First-principles data

Within GGA-PBEsol, NbOsBi (F-43m) (on the lattice of NbOsSb) is found to have a calculated band gap of 0.25 eV. Within MACE-MPA-0 (machine-learned potential), CdGa2GeAs4 (I-42m, #121) is found to have a compression modulus of 55 GPa. Bi2Sb4As3Se3 (P-1) was studied in MACE-MPA-0 (machine-learned potential), where its isotropic shear modulus μ (Hill approximation) equals 14.54 GPa, its Young's modulus E in the Hill approximation equals 37.15 GPa, its frequency of the highest optical mode at Γ in the computed cell equals 148.7 cm⁻¹, its ν (Hill average) equals 0.277, its polycrystalline longitudinal sound velocity equals 2.609 km s⁻¹ and its S-wave velocity of the polycrystalline material equals 1.448 km s⁻¹. Within GW (G0W0 from HSE06), NaHO (Cmc2_1, #36) is found to have a calculated direct gap E_g,dir of 7.495 eV. Within GGA-PBEsol, KTlPb2Cl6 (R3) is found to have an elastic Debye temperature θ_D of 118.2 K. MgZnIn4O8 (F-43m) (-0.75% uniaxial strain along [111]) was studied in GGA-PBEsol, where its volume equals 12.7 A^3/atom. Within HSE, ZrTiNi6 (Cmmm, #65) is found to have a volume of 12.1 A^3/atom. KCdTlCl6 (P312) was studied in MS-PBEl, where its volume equals 32.6 A^3/atom. CaPd2PAs (I4mm, #107) was studied in r²SCAN, where its density of states N(E) averaged over approximately E_F ± 0.2 eV equals 0.365 states/eV per atom, its ħω_p (directional average) equals 4.994 eV, its basal-plane Drude plasma energy ħω_p equals 4.426 eV, its Drude plasma energy ħω_p along the c axis equals 5.970 eV, its product of resistivity and electron mean free path, averaged over directions equals 13.49 10⁻¹⁶ Ω m² and its in-plane ρλ product equals 16.41 10⁻¹⁶ Ω m². Within r²SCAN, CaAgIn (I4/mmm, #139) (on the lattice of CaMgIn) is found to have a density of states N(E) averaged over approximately E_F ± 0.2 eV of 0.558 states/eV per atom, a ħω_p (directional average) of 4.809 eV, a basal-plane Drude plasma energy ħω_p of 5.548 eV, a Drude plasma energy ħω_p along the c axis of 2.799 eV, a product of resistivity and electron mean free path, averaged over directions of 14.73 10⁻¹⁶ Ω m² and an in-plane ρλ product of 11.46 10⁻¹⁶ Ω m². YCuOSe (P4/nmm) was studied in N12, where its hole effective mass (harmonic mean over directions) equals 0.547 m₀, its isotropic shear modulus μ (Hill approximation) equals 43.51 GPa, its Young's modulus E in the Hill approximation equals 111.8 GPa, its elastic stiffness coefficient c11 equals 183.6 GPa and its elastic stiffness coefficient c12 equals 56.28 GPa. Within LDA, Hf2Pt2ZnHg (P-1, #2) is found to have a calculated band gap of 0.00 eV. 2H-tungsten disulphide (+3% uniaxial strain along [11-20], other dimensions held) was studied in rev-vdW-DF2, where its ΔE vs. the undeformed cell equals 10.98 meV atom⁻¹ and its σ_uniaxial (tensile > 0) equals 6.458 GPa. TlHgRhI6 (P312) was studied in PET-MAD-S 1.6 (machine-learned potential), where its isotropic shear modulus μ (Hill approximation) equals 4.42 GPa, its Young's modulus E in the Hill approximation equals 11.99 GPa, its elastic stiffness coefficient c11 equals 27.85 GPa, its elastic stiffness coefficient c12 equals 18.15 GPa, its elastic stiffness coefficient c13 equals 9.75 GPa and its elastic stiffness coefficient c33 equals 12.55 GPa. t-zirconium oxide (+3% uniaxial strain along [100]) was studied in HSE06+BSE, where its refractive index at 589 nm including excitonic effects equals 2.342. Measurements on ZrO2 (tetragonal, P42/nmc) find a refractive index of 2.05 (film, visible region, approximate). CaZnP (C2/m, #12) (+3% uniaxial strain along [010], other dimensions held) was studied in HSE12s, where its calculated direct gap E_g,dir equals 1.211 eV, its ΔE vs. the undeformed cell equals 6.184 meV atom⁻¹ and its σ_uniaxial (tensile > 0) equals 2.931 GPa. Within LDA (VWN), L12-ordered Fe3Pt (-1.2% biaxial strain in the (110) plane) is found to have a net magnetization of 2.08 μ_B/atom. Measurements on unstrained Fe0.75Pt0.25 (Pm-3m) find a saturation moment per atom of 2.15 μB. Pb5S3Se2 (R-3m) was studied in r²SCAN, where its volume equals 27.7 A^3/atom. Mo2NbRu2Cu (P4mm, #99) was studied in GGA-PBEsol, where its volume equals 14.4 A^3/atom. Within r²SCAN, CuSc3P2Te2 (P-4m2) is found to have a ΔE_f of -0.97 eV atom⁻¹. Within r²SCAN, CaPd2Al (Pmmn) is found to have a ΔE_f of -0.80 eV atom⁻¹. Within PET-MAD-S 1.6+D3(BJ) (machine-learned potential), lithium aluminum disulfide (LiAlS2) (P-4m2, #115) is found to have a ΔE_f of -1.53 eV atom⁻¹. Within HSE, Sn8SSe3Te4 (R-3m) (remark: doubtful: it includes the strain energy of another functional's geometry) is found to have a ΔE_f of -0.32 eV atom⁻¹. zinc(II) sulfide (ZnS) (P3m1, #156) (+1.8% shear strain between [0001] and [1-100]) was studied in LC-ωPBE, where its calculated band gap equals 8.37 eV. When unstrained ZnS (phase not stated) is measured, the band gap is 3.6 eV (300 K). Within SevenNet-0 (machine-learned potential), Y4PdZn (P4/mmm, #123) is found to have a compression modulus of 55 GPa. Na4Be4AsP3 (I4mm, #107) was studied in AM05, where its hole effective mass (harmonic mean over directions) equals 0.342 m₀. Within GGA-PBEsol, Bi4O7 (P-1, #2) (+3% biaxial strain in the (100) plane) (remark: doubtful) is found to have a direction-averaged optical dielectric constant of 6.965 and a long-wavelength index of refraction (isotropic average) of 2.639. copper aluminum sulfide (CuAlS2) (P6_3/mmc, #194) (+2.4% uniaxial strain along [11-20], other dimensions held) was studied in GAM, where its static dielectric constant equals 11.4. As measured, unstrained CuAlS2 (I-42d) has a static permittivity of 7. Pb2Cd2S3Te (Pm) (+4.5% uniaxial strain along [010], other dimensions held) was studied in HSE, where its calculated direct gap E_g,dir equals 2.144 eV, its ΔE vs. the undeformed cell equals 9.772 meV atom⁻¹ and its σ_uniaxial (tensile > 0) equals 2.233 GPa. Within PBEsol0+SOC, Cd2Si2PSb3 (C2) is found to have a compression modulus of 63 GPa. Within LDA, Rh2PdSi2 (P4/mbm, #127) is found to have a ΔE_f of -0.78 eV atom⁻¹. YRhInGa4 (P4/mmm, #123) was studied in r²SCAN, where its resistivity ρ at 300 K equals 14.9 μΩ·cm.